* Zn4SeS3Cl4 (space group P1): HSE06 theoretical bandgap energy 3.2 eV
* NaLi2Zr3Rh3Sn3 (space group Imm2), at 9 GPa: r²SCAN theoretical bandgap energy 1.6 eV
* orthorhombic Cu3Ge, ε_biax = +1.5% in the (001) plane, all other strains zero: HSE06 theoretical bandgap energy 0.0 eV
* SrGeTe2 (space group R-3m): SCAN0 theoretical bandgap energy 2.8 eV
* YHBrI (space group P63mc), at 1 GPa: HSE06+D3 theoretical bandgap energy 4.0 eV
* Mg5CdZn2O8 (space group P4/mmm), at 10 GPa: GW (G0W0@r2SCAN) theoretical bandgap energy 2.9 eV
* wurtzite ZnS: BLYP theoretical bandgap energy 2.2 eV; vs measured: band gap = 3.91 eV (2H, 2 K, gap at Gamma)
* HgZn2S2Te (space group P3m1): QSGW theoretical bandgap energy 1.2 eV
* Ba3RaPd2O6 (space group C2): HSE06 theoretical bandgap energy 1.7 eV
* Ba2CuO3 (space group Immm), -1.5% biaxial strain in the (001) plane: HSE06 theoretical bandgap energy 0.0 eV
* TiTaNbRu3 (space group P4mm): HSE12 theoretical bandgap energy 0.0 eV
* Hg2Zn4S3Se3 (space group P3m1), -1% uniaxial strain along [0001]: GLLB-SC theoretical bandgap energy 1.3 eV
* Pb3ZnSTe2Se (space group Pm): HSE06 theoretical bandgap energy 1.2 eV
* Ga3P2Sb (space group I-4m2), at 6 GPa: GLLB-SC theoretical bandgap energy 1.1 eV; vs measured: Ga3P2Sb (alloy, F-43m): band gap = 1.7 eV (film, spectroscopic ellipsometry)
* MoPt2Au (space group P4/mmm), cell parameters taken from MoPt2Cu: HSE06 theoretical bandgap energy 0.0 eV
* Al4P3N (space group P-43m): LDA theoretical bandgap energy 0.5 eV
* Y2ZrZn (space group P4mm), cell parameters taken from Sc2ZrZn: HSE06 theoretical bandgap energy 0.0 eV
* Pb5CdS6 (space group C2/m): GW (G0W0@r2SCAN) theoretical bandgap energy 1.3 eV
* In2GaAsSb2 (space group P-4m2), at 8 GPa: HSE06 theoretical bandgap energy 0.8 eV
* HgInPSe (space group R3m): B3LYP theoretical bandgap energy 0.7 eV
* Al2GeSe (space group I-42d): rVV10 theoretical bandgap energy 1.2 eV
* paramontroseite VO2 (space group Pnma), +3.6% [001]/[100] shear strain: r²SCAN theoretical bandgap energy 0.0 eV; vs measured: unstrained VO2 (P21/c): band gap = 0.6 eV
* La2Ga2Te3Se (space group Pm): HSE06 theoretical bandgap energy 0.9 eV
* TaHfSe4 (space group P2/m): rVV10 theoretical bandgap energy 0.0 eV
* CoB (space group Pnma), under biaxial strain of +0.8% in the (001) plane: r²SCAN theoretical bandgap energy 0.0 eV; vs measured: unstrained CoB (Pnma): band gap = 0 eV (a metal, no gap)
* Sn7C (space group P-43m), +4.5% shear strain between [001] and [110]: HSEsol theoretical bandgap energy 0.0 eV
* TaNb2N (space group Cmmm), cell parameters taken from TaCr2N: HSE06 theoretical bandgap energy 0.0 eV
* GePtO4 (space group I41md): r²SCAN theoretical bandgap energy 1.4 eV
* SrAg2Te2 (space group P-3m1): HLE16 theoretical bandgap energy 2.1 eV
* Fr2Na3Br2Cl3 (space group Cm): HSE06 theoretical bandgap energy 5.3 eV
* WRuIr2 (space group Amm2): HSE06 theoretical bandgap energy 0.0 eV
* Hf4TaNbC6 (space group C2/m): HSE06 theoretical bandgap energy 0.0 eV